Crystal  Space group  System  Functional  Result  experiment
Mg2ZrTe4  Cmmm  -  r2SCAN+rVV10  mean surface energy of the equilibrium shape 0.44 J/m²; share of the equilibrium shape on its main form of face 32 %; flatness of the equilibrium shape 1.06; elongation of the equilibrium shape 1.18; sphericity of the equilibrium shape 0.89; formation energy of a 5 nm particle -0.871 eV per atom  -
ZrS  C2/m  -  DFT (r2SCAN)  volume 19.8 Å³/atom  ZrS (P4/nmm): volume = 19.88 Å³/atom (diffraction)
LiNbSiO5  P21/c  -  hybrid DFT (HSE06)  computed least direct gap 5.03 eV  -
LiAlC  F-43m  -  r2SCAN+rVV10  formation energy -0.21 eV/atom  -
TiTa6WP8  Cmm2  (023) facet  DFT (r2SCAN)  surface energy 2.42 J/m2  -
Ta5NbIr4Pt2Al4Sb2  C2  -  DFT (r2SCAN)  density 12.35 g/cm³; energy above competing phases 33 meV/atom; cohesive energy 6.56 eV/atom  -
SrThCu2Ge2N2  P4mm  -  DFT (r2SCAN)  bulk modulus 119 GPa  -
Ru3Ga  Pmma  -  DFT (LDA)  shear modulus 114 GPa; Young's modulus 304 GPa  -
KIrO4  I41/a  -  hybrid DFT (HSE06)  computed least direct gap 2.30 eV  -
Mg2ZnO3  P4/mmm  (201) surface  DFT (r2SCAN)  surface energy 1.20 J/m2  -
Zr3Ge2  P4/mbm  -  DFT (r2SCAN)  magnetic moment 0.00 μB/atom  -
WHg7As7P6  R3  -  r2SCAN+rVV10  largest atomic moment 1.62 μB; magnetisation 0.00 T; lead of parallel spins over the best other order -12 meV per magnetic atom  -
RbCuSi2  Fd-3m  (110) facet  DFT (r2SCAN)  surface energy 0.58 J/m2  -
Zr19Te20  Pm  (10-2) facet  DFT (r2SCAN)  surface energy 0.93 J/m2  -
CuAu-ordered InGaSb2  P-4m2  -  r2SCAN+rVV10  formation energy -0.18 eV/atom  -
Sc6Nb2C7  P4332  (100) facet  DFT (r2SCAN)  work function 3.77 eV  -
Cu4In3AlSe8  P1  -  r2SCAN+rVV10  computed band gap 0.34 eV  CuIn0.75Al0.25Se2 (alloy, I-42d): band gap = 1.25 eV (film, long-wavelength edge of solar-cell quantum efficiency)
CaIrZn3  P4/nmm  -  DFT (r2SCAN)  magnetic moment 0.00 μB/atom  -
CsLa7As4Te2Se  I-4m2  -  r2SCAN+rVV10  density 5.80 g/cm³; energy above competing phases 66 meV/atom; cohesive energy 5.12 eV/atom; states at Fermi level 0.48 per eV per atom  -
CrSb2O6  C2/c  -  r2SCAN+U  formation energy -1.83 eV/atom  -
CrTa16Mo7O48  Cm  -  r2SCAN+U  bulk modulus 177 GPa  -
SrFe2As2  I4/mmm  (103) facet  DFT (r2SCAN)  surface energy 0.71 J/m2  -
Sr29Sm2O32  I4/mmm  -  DFT (r2SCAN)  formation energy -3.01 eV/atom  -
Ag23Hg(AsO4)7(SO4)  P1  -  hybrid DFT (HSE06)  density 6.48 g/cm³; energy above competing phases 19 meV/atom  -